Calculated properties

SevenNet-0 (machine-learned potential) gives Cd4S2SeTe [I-4] a shear modulus (Hill average) of 11.83 GPa, a Young's modulus (Hill average) of 32.45 GPa, an elastic constant C11 of 52.86 GPa, an elastic constant C12 of 37.59 GPa, an elastic constant C13 of 37.23 GPa and an elastic constant C33 of 47.90 GPa. DFT-PBEsol gives Fe4Sc4Si3Ge [#6] an energy of formation of -0.73 eV/atom. PBEsol+DMFT predicts that A15 SnV3 [#223] has a calculated band gap of 0.00 eV. As measured, it has a band gap of 0 eV (a metal, no gap). optB88-vdW predicts that WC-type TaC has a density of states within about 0.4 eV of the Fermi level of 0.747 states/eV per atom. r²SCAN+rVV10 predicts that Hf2Zr2FeCoNi2 [Amm2] (1 + 1 superlattice) has a volume of 15.8 Å³/atom. r²SCAN+D3(BJ) predicts that a sheet of Te2As2S (2L, parallel, top-layer Te over bottom-layer S) has an ionization energy of 4.94 eV. DFT-PBEsol gives PbTe [#194] a volume of 34.0 Å³/atom. Measurements on PbTe (Fm-3m) find a volume of 33.90 Å³/atom (diffraction). DFT-PBEsol predicts that BiInSe2 [#166] has a bulk modulus of 43 GPa. RPA@r²SCAN gives SrNa2SeS [#156] (m/n superlattice, m = 1, n = 1) an energy of formation of -1.76 eV/atom. DD-r²SCANH predicts that Sr2MgZnP2F2 [P-4m2] (1 + 1 superlattice) has a calculated band gap of 2.80 eV. hybrid DFT (HSE06) predicts that MgSrBa2Se2S2 [#6] (m/n superlattice, m = 1, n = 1) has a mean distance from S to its 6 nearest neighbours of 3.043 Å and a mean distance from Se to its 6 nearest neighbours of 3.121 Å. r²SCAN+D3(BJ) gives TiZrS4 [#12] a density of 3.534 g/cm³, a mean distance to the nearest neighbour of 2.456 Å, a lattice constant a of 13.05 Å, a lattice constant b of 3.544 Å, a lattice constant c of 6.141 Å and a β of the conventional cell of 117.9 °. BEEF-vdW predicts that IrErSi3 [#107] has an energy of formation of -0.70 eV/atom. DFT-PBEsol predicts that Cd5ZnSeSTe4 [#156] (m/n superlattice, m = 1, n = 1) has an energy of formation of -0.42 eV/atom. HSE12 predicts that CoSi [#62] has a calculated band gap of 0.00 eV. hybrid DFT (HSE06) gives AlB2-type CaSi2 a calculated band gap of 0.00 eV. In experiments on CaSi2 (6-layer polytype, R-3m), the band gap is 0 eV (metallic, no gap). MACE-MPA-0 (machine-learned potential) predicts that InTi3 [#59] has a volume of 18.2 Å³/atom. AM05 predicts that InAgSeS [#6] (m/n superlattice, m = 1, n = 1) (remark: doubtful: it includes the strain energy of another functional's geometry) has an energy of formation of -0.31 eV/atom. hybrid DFT (HSE06) predicts that InAu3Cu3Ag [#187] (m/n superlattice, m = 1, n = 1) (remark: doubtful: it includes the strain energy of another functional's geometry) has an energy of formation of -0.05 eV/atom. SevenNet-0 (machine-learned potential) gives SnSeS [Pc] (2 + 2 superlattice) a volume of 31.9 Å³/atom. DFT (r2SCAN) gives Al3CuPtRu [#65] (m/n superlattice, m = 2, n = 2) a density of states within about 0.4 eV of the Fermi level of 0.291 states/eV per atom. MACE-MPA-0 (machine-learned potential) predicts that In2SbAs [P4/mmm] (1 + 1 superlattice) has a bulk modulus of 52 GPa. AFQMC gives 3C-SiC a volume of 10.4 Å³/atom. Experiment gives it a volume of 10.35 Å³/atom (diffraction). SCAN+rVV10 predicts that CsCl-type RhMn has a calculated band gap of 0.00 eV. DFT (LDA) predicts that Mo3Nb [#123] has a density of states within about 0.4 eV of the Fermi level of 0.554 states/eV per atom. DFT (r2SCAN) predicts that SrCaAu2Zn2 [P21/c] (2 + 2 superlattice) has a volume of 22.4 Å³/atom. SevenNet-0 (machine-learned potential) gives Ga2Se2S [#109] a volume of 28.7 Å³/atom. PET-MAD-S 1.6 (machine-learned potential) predicts that Bi4InAlSr2 [#123] (m/n superlattice, m = 1, n = 1) has an energy of formation of -0.42 eV/atom. PET-OMAD-S (machine-learned potential) predicts that orthorhombic Cu2GeSe3 [#44] has an energy of formation of -0.23 eV/atom. When it is measured, the formation enthalpy is -173.9 kJ/mol (298 K, EMF). PET-OMat-S (machine-learned potential) gives CsLaCdS3 [Cmcm] a volume of 32.2 Å³/atom. DFT-PBEsol predicts that TiFe2Al [P4/mmm] has a net moment of 0.13 μB/atom. Experiment gives TiFe2Al (phase not stated) a saturation moment per atom of 0.0275 μB (4.2 K). DFT (r2SCAN) gives CdNiPtTi [#119] a density of states within about 0.4 eV of the Fermi level of 0.637 states/eV per atom.